Simulation summary

Task: estimate the DFT-PBEsol result for Al3NiCoIr (Amm2).
Answer: net magnetization 0.05 μB per atom

Q: What does DFT-PBEsol give for FeMnAs (F-43m)?
A: The net magnetization is 0.67 μB per atom.

Q: What does hybrid DFT (HSE06) give for the Co2FeScSb2(010) surface (Pmn2_1) (8.2 Å thick)?
A: The net magnetization is 0.83 μB per atom.

Task: estimate the TASK result for CrIr6Pd (P4/mmm) (remark: doubtful).
Answer: net magnetization 0.01 μB per atom

Task: estimate the DFT (r2SCAN) result for ReKF6 (Fm-3m).
Answer: net magnetization 0.25 μB per atom

Q: What does OFR2 give for Au3Pd3V2 (Fmmm)?
A: The net magnetization is 0.65 μB per atom.

Task: estimate the hybrid DFT (HSE06) result for a (100) film of Fe3Ir8 (about 8 Å thick ({510} on the underlying cubic axes)).
Answer: net magnetization 1.11 μB per atom

Task: estimate the DFT (r2SCAN) result for the AlMn2Mo(110) surface (Fm-3m) (8.2 Å thick) (remark: doubtful).
Answer: net magnetization 1.48 μB per atom

Q: What does DFT-PBEsol give for Ga5Mn2 (P4/mbm)?
A: The net magnetization is 0.58 μB per atom.
In experiments on it, the saturation moment per atom is 0.3871 μB (magnetisation measurement).

Q: What does rVV10+SOC give for UNI (P4/nmm)?
A: The net magnetization is 0.57 μB per atom.

Q: What does DFT-PBEsol give for FeCd4OTeSe3 (P1)?
A: The net magnetization is 0.40 μB per atom.

Q: What does DFT (LDA) give for the AlFeMnW(110) surface (F-43m) (10.3 Å thick)?
A: The net magnetization is 0.24 μB per atom.